Simulation summary

DFT (PBE) run on InSc₂Y₃N₆ [Pm] finished: calculated smallest direct gap = 0.550 eV
r2SCAN+rVV10 run on SnMoSe4 [P2/m] finished: mean distance from the Se site to its first shell of neighbours = 2.603 Å
DFT (PBE) run on AlGaP₂ [P4̄m2], (001) biaxial strain, ε = -1% finished: strain normal to the (001) plane = 0.902 %
DFT (PBEsol) run on AgNb [P4/mmm], (001) biaxial strain, ε = -1.5% finished: density of states within about 0.2 eV of the Fermi level = 0.831 states/eV per atom, mean Fermi velocity = 5.888 10⁵ m/s, energy relative to the unstrained cell = 6.108 meV/atom, mean in-plane stress, positive in tension = -4.191 GPa
PET-MAD-S 1.6 (machine-learned potential) run on GaIn₆N₂As₅ [R3m] finished: bulk modulus = 69 GPa
DFT (PBE) run on hcp Nb finished: density of states within about 0.2 eV of the Fermi level = 1.397 states/eV per atom, mean Fermi velocity = 4.858 10⁵ m/s
SevenNet-0 (machine-learned potential) run on MgGaAlSe4 [I-4] finished: shear modulus (Hill average) = 17.94 GPa, Young's modulus (Hill average) = 45.81 GPa, elastic constant C11 = 48.33 GPa, elastic constant C12 = 24.50 GPa, elastic constant C13 = 27.78 GPa, elastic constant C33 = 51.08 GPa
RPBE run on α-GaN, +1.5% [112̄0] uniaxial strain (remark: without LO-TO splitting) finished: top optical phonon = 635 cm-1; vs experiment: unstrained GaN (P63mc): highest zone-centre phonon 692 cm⁻¹ (300 K, inelastic x-ray scattering)
DFT-LDA run on PdCo₃Si₄ [R3] finished: volume = 11 Å³/atom
DFT (PBE) run on MoZrN₂ [C2/m], (001) biaxial strain, ε = +1.6% (remark: doubtful: the average over energy may be far from the value at the Fermi level itself, and can even change the other way) finished: density of states within about 0.4 eV of the Fermi level = 0.386 states/eV per atom
DFT-LDA run on TiCuO₂ [R3m] finished: density of states within about 0.2 eV of the Fermi level = 0.502 states/eV per atom, mean Fermi velocity = 3.026 10⁵ m/s
SCAN run on tetragonal TiPbO₃, in the BaTiO₃ lattice finished: calculated smallest direct gap = 2.296 eV
DFT (PBEsol) run on PdCo₅ [Amm2], (001)-plane biaxial strain: +3%, cell clamped out of plane finished: density of states within about 0.4 eV of the Fermi level = 1.038 states/eV per atom, spin polarisation near the Fermi level = -68.18 %, largest spin moment on one atom = 1.783 μB, mean in-plane stress, positive in tension = 13.57 GPa
SevenNet-0 (machine-learned potential) run on AlCo [R3̄m], +0.75% [112̄0] uniaxial strain finished: volume = 13 Å³/atom
DFT (PBE) run on Ga₅AsSb₄ [Imm2], -0.75% [100] uniaxial strain finished: volume = 29 Å³/atom
DFT-LDA run on CoNiGe [P3m1] (remark: doubtful: it includes the strain energy of another functional's geometry) finished: energy of formation = -0.3 eV/atom